DFT results

We ran RPA@r2SCAN on the Ti-Rh-Pt-Au compound TiRhPtAu (Pmmm) and found that its ΔE$_f$ is -0.62 eV/atom.
We ran PET-OMAD-S (machine-learned potential) on AgGeP (R3m) (remark: without LO-TO splitting) and found that its ω$_{max}$(Γ) is 320 cm^-1.
We ran DFT-PBEsol on Si7C (I-42m) (at 5 GPa) and found that its lowest zone-center optical phonon frequency (negative if imaginary) is 143.2 cm^-1, its mean κ$_{lat}$ (T = 300 K) is 72.61 W/(m K), its lattice thermal conductivity κ$_⊥$ (normal to c) at 300 K is 76.97 W/(m K), its lattice thermal conductivity κ$_L$ along c at 300 K is 63.90 W/(m K) and its κ$_l$,avg (300 K, no isotope scattering) is 75.70 W/(m K).
We ran BEEF-vdW on Si2Te3 (P-31m) and found that its density of states within about 0.4 eV of the Fermi energy is 0.333 states/eV per atom and its frequency of the highest optical mode at Γ in the computed cell is 471.0 cm^-1.
When AgHg$_2$I$_5$ (silver mercury iodide) (P1) is calculated with DD-PBE0, the calculated energy band gap is 2.88 eV.
When CuGePS (R3m) ([1-100], [11-20] shear strain component = +1.12%) is calculated with DFT-r2SCAN, the lowest zone-center optical phonon frequency (negative if imaginary) is 76.38 cm^-1.
When SiSSe (C2/m) is calculated with r2SCAN+D3(BJ), the shortest Si nearest-neighbor distance is 2.133 Å.
When Cu$_2$CoCrO$_4$ (copper cobalt chromium oxide) (C2/m) is calculated with DFT-r2SCAN, the highest spin magnetic moment among all atomic sites is 2.512 μB.
In the lab, Li2PtO3 (C2/m) at ambient pressure shows a band gap of 2.3 eV (UV-visible reflectance). When lithium platinate (Li$_2$PtO$_3$) (C2/m) (under 10 GPa pressure) is calculated with HSEsol, the calculated lowest direct bandgap is 3.860 eV.
When manganese aluminum (MnAl) (Pm-3m) (+0.8% (110) biaxial strain) is calculated with DFT-r2SCAN (remark: without LO-TO splitting), the ω$_{max}$(Γ) is 309 cm^-1.
We ran DFT (LDA) on HgSnS$_2$ (mercury tin sulfide) (P6$_3$mc) and found that its calculated lowest direct bandgap is 0.717 eV.
When CaIr$_2$Ge$_2$ (calcium iridium germanide) (Fmmm) is calculated with DFT (LDA), the density of states within about 0.4 eV of the Fermi energy is 0.301 states/eV per atom.
As measured, CaCuSb (P63/mmc) has a volume of 23.29 Å³/atom (diffraction). When CaCuSb (calcium copper antimonide) (P6$_3$/mmc) is calculated with AM05, the cell volume per atom is 22.8 Å³/atom.
We ran rSCAN on the Mg-Au-Pd-Zn compound MgAuPdZn (F-43m) and found that its cell volume per atom is 15.6 Å³/atom.
We ran PET-OMat-S (machine-learned potential) on the W-Pd compound WPd$_3$ (P6$_3$/mmc) and found that its Voigt–Reuss–Hill shear modulus is 77.96 GPa, its isotropic Young's modulus in the Voigt–Reuss–Hill (VRH) scheme is 209.5 GPa, its C11 is 340.1 GPa, its C12 is 181.2 GPa, its C13 is 147.6 GPa and its C33 is 376.9 GPa.
We ran DFT-r2SCAN on the Fe-Rh-In compound FeRh$_2$In (P4/mmm) (-3% uniaxial strain parallel to [100]) (remark: without LO-TO splitting) and found that its ω$_{max}$(Γ) is 241 cm^-1.
We ran DFT-HSE06 on MoPt2-type CrNi2 (Immm) (remark: without LO-TO splitting) and found that its ω$_{max}$(Γ) is 293 cm^-1.
When ordered Hf$_{0.75}$Zr$_{0.25}$GeSb (I4mm) (under 3 GPa pressure) is calculated with DFT-r2SCAN, the lowest zone-center optical phonon frequency (negative if imaginary) is 91.64 cm^-1.
When Sc$_2$InSe (scandium indium selenide) (R3m) is calculated with DFT (LDA), the cell volume per atom is 21.2 Å³/atom.
We ran DFT-r2SCAN on CdRhNiTl (F-43m) and found that its density of states within about 0.2 eV of the Fermi energy is 0.622 states/eV per atom and its mean Fermi speed is 4.497 10⁵ m/s.
When wurtzite beryllium sulphide (P6$_3$mc) (+1.5% biaxial strain parallel to (11-20), zero out-of-plane strain) is calculated with HSE06+BSE, the refractive index at 589 nm including excitonic effects is 2.483.
When copper(II) molybdate-III (-4.5% (010) biaxial strain) is calculated with HLE17 (remark: not the ground state), the highest spin magnetic moment among all atomic sites is 0.587 μB.
When magnesium sesquicarbide (Mg$_2$C$_3$) (C2/m) (+3.6% uniaxial strain parallel to [001]) is calculated with DFT-HSE06, the calculated energy band gap is 1.91 eV.
When VMoSSe3 (P3m1, trigonal) is calculated with optB88-vdW, the net spin moment is 0.15 μB per atom.
When Ti3Ru (Immm) (on the lattice of Zr3Ru) is calculated with PET-OMat-S (machine-learned potential) (remark: without LO-TO splitting), the ω$_{max}$(Γ) is 165 cm^-1.
We ran MACE-MPA-0 (machine-learned potential) on Cu$_2$SbTe (P-6m2) (remark: without LO-TO splitting) and found that its ω$_{max}$(Γ) is 147 cm^-1.
Experiment gives unstrained CdS (P63mc) a band gap of 2.4 eV (bulk). When wurtzite CdS (P63mc) (+1% uniaxial strain along [1-100]) is calculated with DFT (LDA), the calculated energy band gap is 0.85 eV.
When VO$_4$ (vanadium oxide) (C2/c) is calculated with r2SCAN+D3(BJ), the mean first-shell distance ⟨R⟩ for the O site is 1.432 Å.
We ran DFT-PBEsol on PdNi4AlP (P4/mmm) and found that its intrinsic resistivity at 300 K is 12.0 micro-ohm cm.
We ran DFT-r2SCAN on KErS$_2$ (potassium erbium sulfide) (R-3m) (remark: not the ground state) and found that its highest spin magnetic moment among all atomic sites is 2.915 μB.
We ran DFT-r2SCAN on ordered Sn$_{0.25}$Si$_{0.75}$ (R3m) (lattice parameters set to GeSi$_3$ values) and found that its calculated energy band gap is 0.00 eV.
When SnCGeSi5 (Pmm2) (+4.5% shear strain between [001] and [010]) is calculated with GFN1-xTB (tight binding), the lowest zone-center optical phonon frequency (negative if imaginary) is 52.72 cm^-1.